bcc K: theory against experiment

### Cohesive energy
| source | value | notes |
|---|---|---|
| r2SCAN meta-GGA | 0.85 eV/atom | calculated |
| r²SCAN+rVV10 | 0.92 eV/atom | calculated |
| lab | 89 kJ/mol, or 0.922 eV per atom | atomization energy |
| lab | 90 kJ/mol, or 0.933 eV per atom | 0 K |

### Shear modulus
| source | value | notes |
|---|---|---|
| AM05 | 3.05 GPa | calculated |
| PBE+D4 | 1.44 GPa | calculated |
| revPBE+D3 | 1.57 GPa | calculated |
| GGA-PBEsol | 1.31 GPa | calculated |
| MACE-MPA-0 (machine-learned potential) | 1.03 GPa | calculated |
| optB86b-vdW | 1.34 GPa | calculated |
| r2SCAN meta-GGA | 1.29 GPa | calculated |
| r²SCAN+D3(BJ)+SOC | 1.37 GPa | calculated |
| HSEsol | 1.35 GPa | calculated |
| DFT-LDA | 1.44 GPa | calculated |
| optB88-vdW | 1.31 GPa | calculated |
| vdW-DF-cx | 1.28 GPa | calculated |
| GGA-PBE | 1.24 GPa | calculated |
| HSE06 hybrid DFT | 1.29 GPa | calculated |
| lab | 0.9 GPa | Voigt-Reuss-Hill average of measured elastic constants |
| lab | 1.3 GPa | bcc |
| lab | 1.27 GPa | bcc, 90 K |

### Poisson's ratio
| source | value | notes |
|---|---|---|
| HSE06 hybrid DFT | 0.337 | calculated |
| MACE-MPA-0 (machine-learned potential) | 0.389 | calculated |
| vdW-DF | 0.324 | calculated |
| revPBE+D3 | 0.326 | calculated |
| GGA-PBEsol | 0.344 | calculated |
| r²SCAN+D3 | 0.336 | calculated |
| r²SCAN+rVV10 | 0.336 | calculated |
| DFT-LDA | 0.352 | calculated |
| BLYP | 0.336 | calculated |
| PET-OMat-S (machine-learned potential) | 0.314 | calculated |
| PBE+D3(BJ) | 0.341 | calculated |
| r2SCAN meta-GGA | 0.336 | calculated |
| HSEsol | 0.334 | calculated |
| GGA-PBE | 0.347 | calculated |
| lab | 0.35 | bcc |

### Plasma energy
| source | value | notes |
|---|---|---|
| PW91 | 4.223 eV | calculated |
| GGA-PBEsol | 4.231 eV | calculated |
| PBE+D4 | 4.247 eV | calculated |
| r²SCAN+D4 | 4.259 eV | calculated |
| optB88-vdW | 4.635 eV | calculated |
| PBE+D3(BJ) | 4.283 eV | calculated |
| r2SCAN meta-GGA | 4.242 eV | calculated |
| revPBE | 4.027 eV | calculated |
| GGA-PBE | 4.168 eV | calculated |
| DFT-LDA | 4.236 eV | calculated |
| PBE+rVV10L | 4.286 eV | calculated |
| optPBE-vdW | 4.224 eV | calculated |
| RPBE | 4.62 eV | calculated |
| AM05 | 4.168 eV | calculated |
| lab | 3.9 eV | - |

### Longitudinal speed of sound
| source | value | notes |
|---|---|---|
| optB86b-vdW | 2.46 km/s | calculated |
| rev-vdW-DF2 | 2.42 km/s | calculated |
| r2SCAN meta-GGA | 2.47 km/s | calculated |
| GGA-PBE | 2.44 km/s | calculated |
| RPBE | 2.4 km/s | calculated |
| GGA-PBEsol | 2.45 km/s | calculated |
| r²SCAN+D4 | 2.47 km/s | calculated |
| revPBE | 2.39 km/s | calculated |
| rVV10 | 2.49 km/s | calculated |
| DFT-LDA | 2.53 km/s | calculated |
| vdW-DF3-opt2 | 2.46 km/s | calculated |
| vdW-DF-cx | 2.39 km/s | calculated |
| revPBE+D3 | 2.57 km/s | calculated |
| PBE+D3 | 2.56 km/s | calculated |
| lab | 2.47 km/s | 293 K |
| lab | 2600 m/s, or 2.6 km/s | bcc, 293 K |
| lab | 2.23 km/s | 298 K |
| lab | 2.275 km/s | 298 K, quasi-isotropic |

### Young's modulus
| source | value | notes |
|---|---|---|
| GGA-PBE | 3.34 GPa | calculated |
| PBE+D3 | 4.05 GPa | calculated |
| DFT-LDA | 3.92 GPa | calculated |
| r²SCAN+D3 | 3.58 GPa | calculated |
| WC | 3.37 GPa | calculated |
| PET-OMat-S (machine-learned potential) | 4.4 GPa | calculated |
| r²SCAN+D4 | 3.47 GPa | calculated |
| BEEF-vdW | 3.09 GPa | calculated |
| RPBE | 2.99 GPa | calculated |
| GGA-PBEsol | 3.53 GPa | calculated |
| HSEsol | 3.6 GPa | calculated |
| PBE+D3(BJ) | 3.97 GPa | calculated |
| HSE06 hybrid DFT | 3.44 GPa | calculated |
| r2SCAN meta-GGA | 3.41 GPa | calculated |
| lab | 3.4 GPa | - |
| lab | 3.6 GPa | bcc |
| lab | 3.52 GPa | - |
| lab | 3.53 GPa | bcc, 90 K |